First-principles data

Q: What does PBEsol+DMFT give for Ru3Al2Si [P2/m, No. 10]?
A: The calculated band gap is 0.00 eV.

Q: What does hybrid DFT (HSE06) give for La4RuIr (1 0 0) [Cmmm, No. 65] (18.8 Å film)?
A: The calculated band gap is 0.00 eV.

When InAs0.50Sb0.50 (alloy, zinc blende, F-43m) is measured, the band gap is 0.11 eV (film, 5 K, magneto-infrared transmission).
Task: estimate the DFT-PBEsol result for the (110) surface of In2AsSb [I-42d] (8.9 Å film).
Answer: calculated band gap 0.79 eV

Q: What does HISS give for a sheet of CaS2O6 [R3, No. 146] (1 layer)?
A: The calculated band gap is 8.23 eV.